{"compound": "wurtzite indium antimonide", "lab value": "InSb (F-43m): volume = 33.85 Å³/atom (diffraction)", "method": "DFT (r2SCAN)", "average volume per atom [Å³/atom]": 35}
{"compound": "trigonal Pt2HgTe3", "space_group": "No. 164", "system": "-1% biaxial strain in the (0001) plane", "method": "DFT (PBEsol)", "average volume per atom [Å³/atom]": 24}
{"compound": "monoclinic In2Ga2PAs3", "space_group": "No. 6", "system": "-2.4% biaxial strain in the (001) plane", "method": "DFT (PBEsol)", "unit-cell edge length a [Å]": 5.658, "lattice parameter b [Å]": 4.004, "c-axis length [Å]": 8.400, "mass density [g/cc]": 5.452, "average nearest-neighbour interatomic distance [Å]": 2.439, "smallest first-neighbour distance of phosphorus [Å]": 2.357}
{"compound": "Zr2CSn MAX phase", "system": "+1.5% biaxial strain in the (0001) plane", "method": "RPBE", "calculated band gap [eV]": 0.0}